According to PBE, Cu2ZnSiO4 (P-3m1, no. 164) has a density of states within about 0.2 eV of the Fermi level of 0.371 states/eV per atom and a largest spin moment on one atom of 0.000 μB.

At the PBE level, ZrSnS4 (P-4m2, no. 115) shows an energy of formation of -0.75 eV per atom.

According to r2SCAN, ferroelectric sodium nitrite has a mean electron mass of 2.78 electron masses.

According to revPBE, alpha-cesium chloride (+1.5% biaxial strain parallel to (001), zero out-of-plane strain) (remark: without LO-TO splitting) has a top optical phonon of 63 cm⁻¹. Experimentally, CsCl (Pm-3m) has a highest zone-centre phonon of 101 cm⁻¹ (film, far-infrared transmission).

At the r2SCAN level, ZrHfInC (P-6m2, no. 187) shows an energy of formation of -0.87 eV per atom.

According to mBJ, ordered Sc0.625Al0.125In0.25N (P2, no. 3) (remark: doubtful) has a hole mass (harmonic mean over directions) of 0.920 m_e.

According to PBE, silicon dioxide (C2, no. 5) ((001)-plane biaxial strain: -2%) has an energy relative to the unstrained cell of 5.575 meV/atom and a mean in-plane stress, positive in tension of -2.319 GPa.

According to r2SCAN, HfZn (Pm-3m, no. 221) has a volume of 17.7 Å³ per atom.

At the PBEsol level, ordered Ga0.5Al0.5P0.5As0.5 (Pmm2, no. 25) (-1.6% uniaxial strain parallel to [010]) shows a lattice constant a of 3.935 Å, a lattice constant b of 3.873 Å, a lattice constant c of 5.599 Å, a density of 3.943 g/cm³, a mean distance to the nearest neighbour of 2.385 Å and a shortest distance from P to its first shell of neighbours of 2.368 Å.

According to PBEsol, tungsten phosphide (P-6m2, no. 187) has a density of states within about 0.2 eV of the Fermi level of 0.384 states/eV per atom and a mean Fermi velocity of 6.815 10⁵ m/s.

At the PBEsol level, w-BN (P63mc) shows a computed smallest direct gap of 8.161 eV. In experiments on BN (hexagonal (h-BN), P63/mmc), the smallest direct gap is 6.4 eV (film, 300 K, photocurrent spectroscopy).

At the SCAN level, a sheet of C (+1.6% biaxial strain in its plane) shows an energy relative to the unstrained cell of 16.90 meV/atom and a mean in-plane stress, positive in tension of 6.426 N/m.